First-principles data

| compound | symmetry | case | functional | result | observed |
|---|---|---|---|---|---|
| ordered Hf0.5Zr0.5O2 | P2/c | - | r²SCAN | elastic shear modulus 73 GPa; Young's modulus 192 GPa | - |
| Bi2PTeI | R3m | - | rev-vdW-DF2 | magnetic moment 0.00 μ_B/atom | - |
| Ba4NaGe2ON5 | P-1 | - | Meep, on r2SCAN with the gap of HSE06 | wire-grid extinction ratio (ER) at λ = 193 nm 41.6 dB; 193 nm transmittance as a wire-grid polarizer 29 % | - |
| AlBiBa2Te3Se2 | Pnma | pair: Se Te | a learned potential | lowest two-atom swap energy from a machine-learned potential (MLIP-relaxed cells, no DFT relaxation) -0.03 eV; machine-learned potential energy difference, lowest competing ordering minus the given structure, in cells relaxed by that potential and not by DFT (smallest cells, or any size if clearly below that structure) -1 meV/atom | - |
| CuIn7Se10 | P1 | - | r²SCAN | density ρ 5.09 g/cm3; energy relative to the most stable decomposition products 39 meV/atom; cohesive energy E_c 3.18 eV/atom | - |
| ordered Hf1.5Ti0.5Ni | Fd-3m | (100)-oriented surface, no spin | r²SCAN | work function φ 3.65 eV | - |
| TcNbN | P4/mmm | - | r²SCAN | magnetic moment 0.00 μ_B/atom | - |
| Na4AgAlTe4 | Pbca | (102) surface | r2SCAN+rVV10 | E_surf 0.35 J m-2 | - |
| Mo3BeMgO8 | P3m1 | - | HSE | atomic volume 10.2 Å3/atom | - |
| BiSrK | Pnma | - | r2SCAN+rVV10 | calculated smallest direct gap 1.24 eV | - |
| Mn2Cu6S5 | Cc | temperature: 300 | Boltzmann equation in r2SCAN | mean phonon Γ/ω (r2SCAN, 300 K) 5.9 %; relative coherence contribution to the lattice thermal conductivity at 300 K (r2SCAN) 29 % | - |
| Ir3Ge2 | P-3m1 | - | r²SCAN | Δω = ω(compressed) − ω_0 of the highest Raman-active mode at 1% linear compression 11.1 cm-1 | - |
| AlYTeO6 | P312 | - | HSE | atomic volume 11.8 Å3/atom | - |
| Ga2ZnGeN4 | I-42m | - | r²SCAN | high-frequency dielectric constant ε_∞ (r2SCAN) 5.59 | - |
| CrAgBaTeO6 | F-43m | - | r²SCAN | largest site-resolved magnetic moment 2.43 Bohr magnetons; saturation magnetization 0.00 T; energy of the lowest non-ferromagnetic order relative to the ferromagnetic state -7 meV per magnetic atom | - |
| CdAu2Cs2P2 | C2/m | - | r2SCANh | ΔE_f -0.52 eV/atom | - |
| SbBO6Te | P21 | - | r2SCAN+rVV10 | elastic shear modulus 29 GPa; Young's modulus 73 GPa | - |
| ordered Ge0.5Si0.5O2 | Cmmm | temperature: 300 | HSE | component of the lattice thermal conductivity tensor along c at 300 K (DFT-HSE06, BTE) 70.03 W/(m·K) | - |
| Li2Mg6O7 | Fm-3m | temperature: 300 | Boltzmann equation in PET-MAD, on a structure that the potential relaxed and DFT didn't | average lattice thermal conductivity at 300 K from the Boltzmann transport equation with a machine-learned potential 8.86 W/(m·K); largest eigenvalue of the κ_l tensor at 300 K (MLIP + BTE) 8.86 W/(m·K); κ_L along the lowest-κ direction at 300 K (MLIP, BTE) 8.86 W/(m·K); lattice thermal conductivity anisotropy ratio κ_max/κ_min at 300 K (BTE, machine-learned potential) 1.00; orientation-averaged phonon thermal conductivity at 300 K excluding phonon-isotope scattering (BTE with MLIP force constants) 9.01 W/(m·K); average phonon linewidth as a percentage of frequency at 300 K from a BTE calculation with a machine learning potential (MLP) 2.82 % | - |
| Zn2HgRb2GeTe6 | C2/c | (11-1)-oriented surface | r²SCAN | E_surf 0.22 J m-2 | - |
| Co4Ca3Ge4 | I-43m | (110)-oriented surface | r²SCAN | E_surf 1.31 J m-2 | - |
| ordered Ba0.5Ca0.5LaOF3 | R3m | - | r²SCAN | elastic shear modulus 39 GPa; Young's modulus 103 GPa | - |
| ordered RbLiHg0.5Cd0.5S2 | P-4m2 | - | r2SCAN+rVV10 | density ρ 4.37 g/cm3; energy relative to the most stable decomposition products 0 meV/atom; cohesive energy E_c 3.06 eV/atom | - |
| SiAsTe | Pnna | - | HSE06+D3 | calculated smallest direct gap 1.63 eV; density ρ 4.93 g/cm3; energy relative to the most stable decomposition products 19 meV/atom | - |
| zinc blende InAs | - | temperature: 300 | HSE | component of the lattice thermal conductivity tensor along c at 300 K (DFT-HSE06, BTE) 27.98 W/(m·K) | thermal conductivity 30 W/(m K) (300 K) |
| Co3CrO6 | R3 | - | HSE | calculated energy band gap 3.20 eV | - |
| OsBa2H6 | Fm-3m | (111)-oriented surface | r²SCAN | E_surf 0.44 J m-2 | - |
| La2GeTe | R-3m | - | r2SCAN+rVV10 | density ρ 6.10 g/cm3; energy relative to the most stable decomposition products -10 meV/atom; cohesive energy E_c 5.25 eV/atom; density of states at the Fermi level 0.09 per eV per atom | - |
| Sr2SiB2O7 | P21 | no spin | r²SCAN | density ρ 4.20 g/cm3; cohesive energy E_c 6.35 eV/atom | - |
| ordered Mg0.25Cd0.75Sb0.5As1.5 | P1 | (110)-oriented surface | r2SCAN+rVV10 | E_surf 0.64 J m-2 | - |
| NbCu2Cs3Te4I2 | I-42m | - | r²SCAN | density ρ 3.95 g/cm3; energy relative to the most stable decomposition products 111 meV/atom; cohesive energy E_c 3.21 eV/atom | - |
| RhCo3O6 | R3 | temperature: 300 | HSE | BTE-calculated κ_latt in the direction of easiest heat flow at 300 K (DFT-HSE06) 76.13 W/(m·K); Tr(κ_L)/3 of the isotope-pure crystal at 300 K from the phonon Boltzmann equation with HSE06 71.04 W/(m·K); proportion of heat-carrying phonon scattering due to 4-phonon interactions at 300 K (Peierls-Boltzmann equation, HSE06 hybrid functional) 1.0 %; phonon mean-free-path at a normalised accumulated thermal conductivity of 0.5 at 300 K (Peierls–Boltzmann equation, HSE06) 181.0 nm; aa component of the lattice thermal conductivity tensor at 300 K (phonon Boltzmann equation, DFT-HSE06) 68.42 W/(m·K); lattice thermal conductivity κ_b at 300 K from HSE06 BTE calculations 68.42 W/(m·K) | - |